First-principles data

| formula | symmetry | system | theory | result | expt. |
|---|---|---|---|---|---|
| Ba2YInAg2S2Se4 | #12 | +1.5% [100] uniaxial strain, lateral dimensions fixed | DFT-HSE06 | computed smallest valence-to-conduction band gap at the same k-point 1.382 eV; hole effective mass (harmonic mean over directions) 0.478 m_e; E(ε) − E(0) 1.206 meV atom⁻¹; uniaxial stress σ (positive in tension) 0.993 GPa | - |
| MgCo4Ga3 | #123 | - | PBEsol+SOC | average DOS within approximately ±0.2 eV of the Fermi level 0.327 states/eV per atom | - |
| MoSn3S7Te | #156 | - | r2SCAN+rVV10 | V/N 22.8 Å3/atom | - |
| HfNbV2N4 | #123 | - | DFT-HSE06 | computed E_gap 0.00 eV | - |
| ZnS | P3m1 | at 4 GPa | DFT-PBEsol | V/N 18.4 Å3/atom | ZnS (P63mc) at ambient pressure: volume 19.81 Å³/atom (diffraction) |
| Hf4TeSe3 | #5 | biaxial ε∥ = -1.6%, (010) plane | DFT-PBEsol | computed E_gap 0.00 eV | - |
| SrAu3Ge | #129 | - | SevenNet-0 (machine-learned potential) | formation energy from the elements -0.54 eV/atom | - |
| CsCuCoS2 | #119 | - | DFT-HSE06 | highest spin moment of any atom 2.469 Bohr magnetons | - |
| Ce2CN2O2 | #164 | keeping the Sm2CN2O2 lattice | OFR2 | computed E_gap 0.00 eV | - |
| Pd4CuNiIn6 | #139 | - | SevenNet-0 (machine-learned potential) | second-order elastic constant C44 21.01 GPa; ν_VRH 0.460; aggregate compressional wave velocity VP 3.596 km s⁻¹; transverse acoustic velocity vT in polycrystalline form 0.979 km s⁻¹; θD^el 128.1 K | - |
| Mn3Cu2Ag3 | #71 | - | DFT-r2SCAN | formation energy from the elements 0.07 eV/atom | - |
| In2AlSb3 | C2/m | - | DFT-HSE06 | computed E_gap 0.00 eV | - |